DFT results

* CoMnS3 (P21/m): PET-OMat-S (machine-learned potential) bulk modulus 63 GPa
* CrH3Li3O3 (R3): DFT-PBEsol volume 8.9 Å³ per atom
* LiGaMn2O6 (R3), spins ferromagnetic: r²SCAN0 theoretical band gap 3.01 eV
* Br (I4/mmm): optB88-vdW density of states within about 0.2 eV of the Fermi level 0.498 states/eV per atom, mean Fermi velocity 11.27 10⁵ m/s
* Hf4MoNb4 (I4/mmm), -1.2% [100] uniaxial strain: DFT-PBEsol density of states within about 0.2 eV of the Fermi level 1.472 states/eV per atom, energy relative to the unstrained cell 1.326 meV/atom, uniaxial stress, positive in tension -1.754 GPa
* Hf3O18Y4Zr3 (Cm): hybrid DFT (HSE06) (remark: doubtful: it includes the strain energy of another functional's geometry) formation energy -3.57 eV per atom
* C12H16Cl2AgN4O2 (P-1): r²SCAN+D3(BJ) volume 10.0 Å³ per atom
* O12UY6 (R-3): MACE-MPA-0+D3(BJ) (machine-learned potential) volume 14.2 Å³ per atom
* Al5Co2Ni2Rh (P4/mmm): DFT-PBEsol elastic constant C33 257.0 GPa, elastic constant C44 133.3 GPa, Poisson's ratio (Hill average) 0.282, longitudinal speed of sound in a polycrystal 6.909 km/s, transverse speed of sound in a polycrystal 3.809 km/s, elastic Debye temperature 554.4 K
* C14H14N4O6 (P-1), +1.5% uniaxial strain along [100]: r²SCAN+D3(BJ) lattice constant b 7.354 Å, lattice constant c 12.35 Å, density 1.673 g/cm³, mean distance to the nearest neighbour 1.135 Å, shortest distance from O to its first shell of neighbours 1.239 Å, longest distance from O to its first shell of neighbours 1.269 Å [measured: C14H14N4O6 (P-1): a = 3.671, b = 7.603, c = 12.478 Å (single crystal, 100 K, single-crystal X-ray diffraction, on the paper's own axes)]
* tungstia (P-421m), -2.4% [001] uniaxial strain, lateral dimensions fixed: DFT-PBEsol (remark: doubtful) hole mass (harmonic mean over directions) 1.669 m_e
* Cr3O5Sr2 (Cmmm): PET-OMat-S (machine-learned potential) (remark: without LO-TO splitting) highest zone-center phonon frequency 630 cm⁻¹
* AlB2-type chromium diboride (P6/mmm): DFT (r2SCAN) net magnetic moment 0.67 μB per atom
* Al3Ga4N4P3 (Imm2), +1.5% uniaxial strain along [010]: r²SCAN+rVV10 lattice constant a 3.476 Å, lattice constant b 3.530 Å, lattice constant c 33.38 Å, density 4.126 g/cm³, mean distance to the nearest neighbour 2.084 Å, shortest distance from P to its first shell of neighbours 2.279 Å
* HAlTeO5 (C2/c): hybrid DFT (HSE06) (remark: doubtful) hole mass (harmonic mean over directions) 3.611 m_e
* CdHgMgS3 (P3m1), with the lattice vectors of MgHgZnS3: DFT-PBEsol (remark: without LO-TO splitting) highest zone-center phonon frequency 419 cm⁻¹
* FeNi2Pt (P4/mmm): rSCAN density of states within about 0.2 eV of the Fermi level 0.579 states/eV per atom, spin polarisation near the Fermi level -52.27 %, largest spin moment on one atom 3.287 μB
* Ag8Co (I4/mmm): PBEsol+SOC (remark: not the ground state) density of states within about 0.2 eV of the Fermi level 0.616 states/eV per atom, largest spin moment on one atom 1.678 μB, largest orbital moment on one atom, in size 0.214 μB
* AlNb2Ru4Ti (R-3m): PBEsol+DMFT largest lasting moment of a d shell in the paramagnet 0.087 μB, largest instantaneous moment of a d shell 1.697 μB, mass enhancement of the quasiparticles 1.143
* Fe2Co3Sn (P-3m1): MACE-MPA-0 (machine-learned potential) (remark: without LO-TO splitting) highest zone-center phonon frequency 246 cm⁻¹
* Heusler MnCo2Si (Fm-3m), -1.2% biaxial strain in the (001) plane: DFT (LDA) net magnetic moment 1.25 μB per atom [measured: unstrained MnCo2Si (Fm-3m): saturation moment per atom 1.27 μB (ground state)]
* SiV7 (I4/mmm): DFT (LDA) theoretical band gap 0.00 eV
* BaMgZn2 (R3m), -2% [0001] uniaxial strain: DFT (r2SCAN) density of states within about 0.2 eV of the Fermi level 0.690 states/eV per atom, mean Fermi velocity 4.057 10⁵ m/s, uniaxial stress, positive in tension -0.937 GPa
* CoO2Se2Sr2Zn (P3m1): LDA+U net magnetic moment 0.38 μB per atom
* P4SeO7 (P-1), at 4 GPa: rev-vdW-DF2 theoretical band gap 2.89 eV
* BaBi2Pb (Cmcm): hybrid DFT (HSE06) (remark: doubtful: it includes the strain energy of another functional's geometry) formation energy -0.49 eV per atom
* Zr5FeZn4 (P4/mmm): DFT-PBEsol lowest optical phonon at the zone centre (negative if imaginary) 40.06 cm⁻¹
* Cd6O8Ti (Fm-3m), at 4 GPa: DFT-PBEsol volume 13.0 Å³ per atom
* Fe5GaGeMn (Amm2): DFT (LDA) net magnetic moment 1.28 μB per atom
* CoFe4In2 (R-3m), -0.75% [0001] uniaxial strain: DFT-PBEsol lattice constant a 4.216 Å, lattice constant c 18.17 Å, density 9.121 g/cm³, mean distance to the nearest neighbour 2.442 Å, shortest distance from Co to its first shell of neighbours 2.473 Å, longest distance from Co to its first shell of neighbours 2.614 Å
* CsKMgPb (Amm2): hybrid DFT (HSE06) (remark: doubtful: it includes the strain energy of another functional's geometry) energy relative to the P21/m structure 11.81 meV/atom
* AgPt6Zr (Amm2): DFT (r2SCAN) density of states within about 0.4 eV of the Fermi level 0.751 states/eV per atom, energy relative to the P4/mmm order 10.02 meV/atom